Crystal & Space group & Case & measured & Theory & Remark & Result \\
\hline
ordered Mg0.6Zn0.4S & Immm & under uniaxial strain of -2% in the [010] direction & - & PBEsol & - & calculated bandgap energy 1.16 eV \\
GaAl2P3 & P3m1 & cell parameters taken from GaAl2As3 & - & PBEsol & - & lowest zone-center optical phonon frequency (negative if imaginary) 88.26 cm-1; one-third of the trace of the high-frequency dielectric tensor 9.732; long-wavelength refractive index n∞ averaged over polarisation directions 3.120 \\
As2Se3 & - & sheet, -0.8% uniaxial strain along a shortest lattice vector & - & PBEsol & - & E_vac − E_VBM 5.19 eV \\
Hf3TiN4 & Pm-3m & +0.5% uniaxial strain along [111] & - & r2SCAN & - & volume 11.1 Å³/atom \\
Sb2Se2Te & - & sheet, +1.5% uniaxial strain in its plane, at right angles to a shortest lattice vector & - & r2SCAN & - & E_vac − E_VBM 5.66 eV \\
TlIn3PAs3 & Amm2 & - & - & PET-MAD-S 1.6 (machine-learned potential) & - & isotropic shear modulus μ (Hill approximation) 24.33 GPa; Young's modulus E in the Hill approximation 63.74 GPa; VRH Poisson's ratio 0.310; polycrystalline longitudinal elastic wave velocity vl 3.866 km/s; transverse elastic wave velocity in the polycrystal 2.030 km/s; Debye temperature derived from elastic moduli 221.8 K \\
chromium sulfide bromide (CrSBr) & Pmmn & - & ordered moment 3.09 μB (orthorhombic FeOCl-type, for Cr, 1.8 K, neutron powder diffraction) & LDA & - & maximum atom-resolved spin moment 2.757 μB \\
Cs2AgAlF6 & Fm-3m & - & - & PBE & - & average electron effective mass 0.54 m₀ \\
ordered Sn0.25Ge0.75Te & Pm & - & - & rev-vdW-DF2 & - & ΔEf -0.11 eV atom⁻¹ \\
cementite (Fe3C) & Pnma & +2% uniaxial strain along [001], other dimensions held & - & PBE & - & N(E) within ~0.4 eV of EF 0.850 states/eV per atom; spin polarization P close to the Fermi level -23.98 %; maximum atom-resolved spin moment 2.026 μB; strain energy per atom 3.115 meV atom⁻¹; σ (uniaxial, tension positive) 5.827 GPa \\
ordered In0.4Ga0.6As0.4Sb0.6 & Cm & - & - & PET-OMat-S (machine-learned potential) & - & isotropic shear modulus μ (Hill approximation) 25.51 GPa; Young's modulus E in the Hill approximation 64.24 GPa; VRH Poisson's ratio 0.259; HV (empirical estimate) 3.853 GPa; polycrystalline longitudinal elastic wave velocity vl 3.841 km/s; transverse elastic wave velocity in the polycrystal 2.191 km/s \\
Sr2TiSnO6 & I4/m & - & - & PBEsol & without LO-TO splitting & top zone-centre optical mode 784 cm-1 \\
ordered In0.5Al0.5Se0.5Te0.5 & P3m1 & (0001) biaxial strain, ε = +1.6% & - & LDA & doubtful: the gap is so narrow that the bands may be inverted & reciprocal of the direction-averaged inverse hole effective mass 0.180 m₀ \\
In4P3As & I-42m & - & - & LDA & - & volume 25.2 Å³/atom \\
Mo3SnS8 & Pmm2 & (010) biaxial strain, ε = +2.4% & - & r2SCAN+rVV10 & doubtful: the average over energy may be far from the value at the Fermi level itself, and can even change the other way & N(E) within ~0.4 eV of EF 0.199 states/eV per atom \\
CaMg2Bi2 & P-3m1 & +1% strain along the [1-100] axis, no transverse cell relaxation & - & PBEsol & - & lowest zone-center optical phonon frequency (negative if imaginary) 56.85 cm-1 \\